Simulation summary

SnPt2SeS2 (C2/m) by PET-OMat-S (machine-learned potential) => bulk modulus 57 GPa
As1 Mo1 P1 (Pca21) by PET-MAD-S 1.6 (machine-learned potential) => volume 16.1 Å³/atom
C5 Mo6 (C2/m) by optB86b-vdW (remark: doubtful: it includes the strain energy of another functional's geometry) => energy of formation -0.03 eV/atom
Mg1 N2 W1 (P63/mmc) by MN12-SX => theoretical band gap 1.67 eV
Ca1 O10 Sr1 Ti4 (P1) by PBEsol (remark: doubtful) => hole mass (harmonic mean over directions) 3.957 m_e
L10 NiFe (P4/mmm), +2.25% uniaxial strain along [110] by LDA (VWN) => density of states within about 0.2 eV of the Fermi level 0.703 states/eV per atom, mean Fermi velocity 4.211 10⁵ m/s, spin polarisation near the Fermi level -25.09 %, largest spin moment on one atom 2.501 μB; vs expt.: unstrained Fe0.5Ni0.5 (alloy, Fm-3m): ordered moment 2.54 μB (single crystal, for Fe, 300 K, disordered, neutron scattering)
Rh4 Sc1 Zn1 Zr2 (R-3m), +1.5% (11-20) biaxial strain by PET-MAD-S 1.6 (machine-learned potential) => energy relative to the unstrained cell 4.333 meV/atom, mean in-plane stress, positive in tension 2.758 GPa
Co2 Sn3 (R-3c) by PET-OMat-S (machine-learned potential) => volume 19.7 Å³/atom
Ag2CuPO4 (P1), +1.6% uniaxial strain along [001], other dimensions held by LAK => mean electron mass 0.85 m_e
sodium oxide (P63/mmc) by LDA (remark: doubtful: it includes the strain energy of another functional's geometry) => energy relative to the R-3m structure 85.75 meV/atom
Ca2TeF2 (P-3m1), -1% biaxial strain in the (11-20) plane by HSE06 => volume 20.9 Å³/atom
Ga1 In1 O3 (Cmc21), +2% equibiaxial strain in (010), other strain components zero by LDA => theoretical smallest direct gap 1.522 eV; vs expt.: unstrained Ga1 In1 O3 (β-Ga2O3 type, C2/m): band gap 3.3 eV (approximate)
La6HfSc2 (C2/m), C2/m order with 67% unlike pairs by HSE06 => theoretical band gap 0.00 eV
Pd1 Pt1 Si2 (P21/m), +3.6% (010) biaxial strain by r2SCAN => lattice constant a 5.780 Å, lattice constant b 3.398 Å, lattice constant c 6.241 Å, density 9.692 g/cm³, mean distance to the nearest neighbour 2.452 Å, shortest distance from Pd to its first shell of neighbours 2.456 Å
Al1 Hf2 Si2 (Immm) by r2SCAN => theoretical band gap 0.00 eV
As1 P1 Sr1 (Pna21) by HSE06 => energy of formation -0.73 eV/atom
Al2 Ga1 Ge1 La2 (P-6m2) by PET-MAD-S 1.6 (machine-learned potential) => shear modulus (Hill average) 38.23 GPa, Young's modulus (Hill average) 95.62 GPa, elastic constant C11 123.4 GPa, elastic constant C12 41.72 GPa, elastic constant C13 42.73 GPa, elastic constant C33 83.46 GPa
Sc4 Se1 Te2 (R-3m), +1% equibiaxial strain in (11-20), other strain components zero by PBEsol => density of states within about 0.2 eV of the Fermi level 1.055 states/eV per atom, energy relative to the unstrained cell 2.332 meV/atom, mean in-plane stress, positive in tension 1.620 GPa
C20H16Br2 (P-1), +1.6% (001) biaxial strain by r2SCAN+rVV10 => volume 10.4 Å³/atom; vs expt.: unstrained C20H16Br2 (P-1): volume 10.60 Å³/atom (133 K, diffraction)
RhIn3 (P42/mnm), at 2 GPa by PBEsol => density of states within about 0.4 eV of the Fermi level 0.291 states/eV per atom
Mg4 Nb2 O9 (P63/m) by SevenNet-l3i5 (machine-learned potential) => bulk modulus 118 GPa
NbIr (P4/mmm) by GW (G0W0 from PBEsol) => theoretical band gap 0.00 eV; vs expt.: NbIr (phase not stated): band gap 0 eV (a metal, no gap)
Mo1 S7 Te1 W3 (P3m1) by HSE06+D3(BJ) => theoretical band gap 0.78 eV
Ir3PtAl4 (R-3m) by r2SCAN => energy of formation -0.99 eV/atom